{"compound": "tetragonal Hg₂PbP₂", "space_group": "P-4m2, no. 115", "system": "1.5 GPa", "method": "AM05", "volume [Å3/atom]": 22.1}
{"compound": "trigonal ordered W₀.₅Mo₀.₅S₁.₅Se₀.₅", "space_group": "P3m1, no. 156", "system": "under biaxial strain of -1% in the (0001) plane", "method": "optB88-vdW", "volume [Å3/atom]": 18.7}
{"compound": "monoclinic ordered Hf₀.₅Zr₀.₅O₂", "space_group": "P2₁/m, no. 11", "system": "under biaxial strain of +1.2% in the (010) plane", "method": "PBE", "calculated band-gap energy [eV]": 4.25}
{"compound": "body-centered cubic silver", "method": "WC", "electronic density of states near the Fermi level (within about 0.2 eV) [states/eV per atom]": 0.280, "⟨v_F⟩ [10⁵ m/s]": 13.72, "elastic modulus C11 [GPa]": 108.9, "elastic modulus C12 [GPa]": 119.6, "elastic modulus C44 [GPa]": 65.22}
{"compound": "cubic CoPd", "space_group": "Pm-3m, no. 221", "method": "PBEsol", "calculated band-gap energy [eV]": 0.00, "experiment": "Pd0.5Co0.5 (alloy): band gap 0 eV (metallic, no gap)"}
{"compound": "orthorhombic Al₃PN₂", "space_group": "Cmc2₁, no. 36", "method": "SCAN", "calculated lowest direct band-gap energy E_dir [eV]": 3.018}
{"compound": "monoclinic In₄NPAs₂", "space_group": "Cm, no. 8", "system": "under biaxial strain of +1.6% in the (001) plane", "method": "PET-OMAD-S (machine-learned potential)", "volume [Å3/atom]": 24.3}
{"compound": "orthorhombic DyV₈As₅", "space_group": "Pmmn, no. 59", "method": "PBE", "volume [Å3/atom]": 15.6}
{"compound": "hexagonal ordered Hf₀.₅Zr₀.₅Mn₂", "space_group": "P6₃mc, no. 186", "system": "ferromagnetic order", "method": "PBEsol", "remark": "doubtful", "net magnetic moment μ [Bohr magnetons per atom]": 0.29}
{"compound": "M'-yttrium tantalate", "method": "SevenNet-0 (machine-learned potential)", "volume [Å3/atom]": 12.7, "experiment": "volume 12.22 Å³/atom (diffraction)"}
{"compound": "C", "space_group": "Fd-3m", "system": "at 6 GPa", "method": "HSE06@PBE", "calculated band-gap energy [eV]": 5.29, "experiment": "C (diamond, Fd-3m) at ambient pressure: band gap 5.5 eV"}
{"compound": "tetragonal NbCr₃Rh₂C", "space_group": "I-42d, no. 122", "method": "PBE", "net magnetic moment μ [Bohr magnetons per atom]": 0.00}
{"compound": "hexagonal AgNiZn", "space_group": "P-62m, no. 189", "method": "SevenNet-0 (machine-learned potential)", "volume [Å3/atom]": 14.5}
{"compound": "orthorhombic WVO₄", "space_group": "Cmmm, no. 65", "system": "+1% [010] uniaxial strain", "method": "r²SCAN", "net magnetic moment μ [Bohr magnetons per atom]": 0.36}
{"compound": "monoclinic protactinium oxytribromide", "space_group": "C2/m, no. 12", "method": "rVV10", "remark": "doubtful", "harmonic mean of the directional hole effective masses [mₑ]": 2.093}
{"compound": "cubic InB₃Sb₄", "space_group": "P-43m, no. 215", "method": "PBEsol", "D_calc [g/cc]": 6.095, "⟨d_NN⟩ [Å]": 2.384, "unit-cell parameter a [Å]": 5.570, "average nearest-neighbor distance at the 3-coordinate Sb site [Å]": 2.350}